Simulation summary

LDA gives In1 Mg1 Sc1 Zn1 (110) [F-43m] (film thickness 16.8 Å) a calculated band gap of 0.00 eV. HSE gives the (010) surface of V2Mo13 [P-1] (12.7 Å film) a calculated band gap of 0.00 eV. HSE06+D3(BJ) predicts that SbSe2 [R-3m] has a calculated band gap of 0.00 eV. HISS predicts that monoclinic Y2O3 (001) [C2/m] (film thickness 5.6 Å) has a calculated band gap of 2.72 eV. In the lab, bulk Y2O3 (Ia-3) shows a band gap of 5.6 eV (approximate). LDA gives O8 Si2 Ti1 Zr1 [I-4m2] a calculated band gap of 2.58 eV. HSE predicts that the (101) surface of Rh3BSn [P4/mbm] (10.2 Å film) has a calculated band gap of 0.00 eV. HSE03 gives the (100) surface of Rb2KOCl [Cmcm] (8.2 Å film) a calculated band gap of 1.02 eV. HISS predicts that the (010) surface of K2SrCd2O4 [C2/m] (7.4 Å film) has a calculated band gap of 3.44 eV. r²SCAN+SOC gives Zr3TiN4 [I4/mmm] a calculated band gap of 0.00 eV. HSE gives the (100) surface of LiNbWO6 [P-421m] (4.7 Å film) a calculated band gap of 5.17 eV. r²SCAN predicts that the (001) surface of CoGe [Pnma] (12.1 Å film) has a calculated band gap of 0.00 eV. Measurements on bulk CoGe (P213) find a band gap of 0 eV (metallic, no gap). r²SCAN+D3(BJ)-ATM gives Cu1 La3 O6 (110) [P2/m] (film thickness 12.6 Å) a calculated band gap of 1.00 eV. HISS predicts that In1 Mg3 Pd2 [P4/mmm] has a calculated band gap of 0.00 eV. r²SCAN+D3(BJ) gives CdI2-type SnSe2 a calculated band gap of 0.91 eV. When SnSe2 (P-3m1) is measured, the band gap is 1.2 eV (300 K, optical absorption). PBEsol+SOC predicts that MnFe2CoPt2 [P4mm] (remark: doubtful) has a calculated band gap of 0.00 eV. evGW@r²SCAN gives CuNbO3 [R-3] a calculated band gap of 2.13 eV. In the lab, CuNbO3 (C2/m) shows a band gap of 1.89 eV (powder, diffuse reflectance). BEEF-vdW gives Ga2 Y1 [P6/mmm] a calculated band gap of 0.00 eV. In experiments on it, the band gap is 0 eV (C32, a metal, no gap). HSE06+D3(BJ) predicts that ScHf3Te8 [C2/m] has a calculated band gap of 0.00 eV. HSE predicts that Bi1 In3 Te4 (100) [I4/mmm] (film thickness 12.5 Å) has a calculated band gap of 0.00 eV. GGA-PBEsol predicts that Nb2 Ru1 Ta2 (110) [I4/mmm] (film thickness 9.0 Å) has a calculated band gap of 0.00 eV. HSE predicts that the (010) surface of Pt3Pd2Ga [C2/m] (8.4 Å film) has a calculated band gap of 0.00 eV. HSE predicts that a slab cut parallel to the (101) plane of Rh2 Sn1 Y3 (with a thickness of about 10 Å, orientation given in the ordered crystal's own axes) has a calculated band gap of 0.00 eV. HSEsol predicts that a slab cut parallel to the (11-20) plane of Co1 Cu1 S2 (with a thickness of about 12 Å, orientation given in the ordered crystal's own axes) has a calculated band gap of 1.33 eV. HSE12s gives Pu2O3 [P-3m1] (remark: doubtful) a calculated band gap of 0.00 eV.